Within GGA-PBE, orthorhombic Ni2HoGe in Pnma, no. 62 is found to have a volume per atom of 16 Å^3/atom.
orthorhombic GeZnO2 in Cmmm, no. 65 was studied in LDA+U, where its volume per atom equals 14 Å^3/atom.
hexagonal MoHfS4 in P-6m2, no. 187 was studied in PBE+D3(BJ), where its volume per atom equals 19 Å^3/atom.
Within r²SCAN, tetragonal TaZrC2 in P4/mmm, no. 123 is found to have a volume per atom of 12 Å^3/atom.
When unstrained MnF2 (P42/mnm) is measured, the volume is 13.11 Å³/atom (diffraction). Within GGA-PBEsol, rutile manganese(II) fluoride in P42/mnm, no. 136 (+1.2% biaxial strain parallel to (001)) (remark: not the ground state) is found to have a volume per atom of 13 Å^3/atom.
Experiment gives unstrained LiC (Immm) a volume of 11.99 Å³/atom (diffraction). LiC in Immm (-2.4% biaxial strain in the (001) plane) was studied in CHGNet 0.3.0+D3(BJ) (machine-learned potential), where its volume per atom equals 11 Å^3/atom.
LiHg2 in P6/mmm was studied in SevenNet-0 (machine-learned potential), where its volume per atom equals 23 Å^3/atom.
tetragonal NbZr2HfO8 in P-4m2, no. 115 (-1.5% biaxial strain parallel to (001)) was studied in PET-OMAD-S (machine-learned potential), where its volume per atom equals 11 Å^3/atom.
monoclinic Al2GaIn5N8 in Cm, no. 8 (-2.4% biaxial strain parallel to (001)) was studied in GFN1-xTB (tight binding), where its volume per atom equals 15 Å^3/atom.
Within GFN1-xTB (tight binding), tetragonal Ga5P4Sb in I-4m2, no. 119 is found to have a volume per atom of 24 Å^3/atom.
Within EAM (force field), Ta2W3 in C2/m is found to have a volume per atom of 17 Å^3/atom.
In experiments on unstrained BiFeO3 (R3c), the volume is 12.46 Å³/atom (298 K, diffraction). Within GGA-PBE, α-bismuth ferrite (-3% biaxial strain parallel to (10-10)) (remark: not the ground state) is found to have a volume per atom of 12 Å^3/atom.
In the lab, NiSi2 (Fm-3m) at ambient pressure shows a volume of 13.17 Å³/atom (diffraction). cubic nickel disilicide in Fm-3m, no. 225 (at 6 GPa) was studied in GGA-PBEsol, where its volume per atom equals 13 Å^3/atom.
Within rev-vdW-DF2, PbSnO2S in P4/mmm is found to have a volume per atom of 17 Å^3/atom.
rhombohedral SnGe5Si2 in R3m, no. 160 (+0.75% biaxial strain parallel to (0001)) was studied in GFN1-xTB (tight binding), where its volume per atom equals 25 Å^3/atom.
Within rev-vdW-DF2, Re4STe7 in Cm is found to have a volume per atom of 24 Å^3/atom.
orthorhombic AsTaTe4 in Cmmm, no. 65 (at 0.5 GPa) was studied in MACE-MPA-0 (machine-learned potential), where its volume per atom equals 30 Å^3/atom.
monoclinic ScLaBr4Cl2 in Pm, no. 6 (-0.75% [001] uniaxial strain) was studied in r²SCAN (remark: doubtful: the cell may not be fully relaxed), where its volume per atom equals 31 Å^3/atom.
ZrS2 in P-3m1 was studied in DFT-LDA, where its volume per atom equals 21 Å^3/atom.
Within GGA-PBEsol, rhombohedral Cd2SSe in R-3m, no. 166 is found to have a volume per atom of 21 Å^3/atom.
rhombohedral AlGa2ScSe6 in R3, no. 146 was studied in GGA-PBE, where its volume per atom equals 23 Å^3/atom.
Within rigid-ion Morse (force field), monoclinic Si2GeO6 in C2, no. 5 (+1.6% biaxial strain parallel to (001)) is found to have a volume per atom of 14 Å^3/atom.
Within GGA-PBEsol, hexagonal Al3TaHfC4 in P-6m2, no. 187 is found to have a volume per atom of 11 Å^3/atom.
Within PET-MAD-S 1.6 (machine-learned potential), cubic Pb4Te3Se in Pm-3m, no. 221 is found to have a volume per atom of 34 Å^3/atom.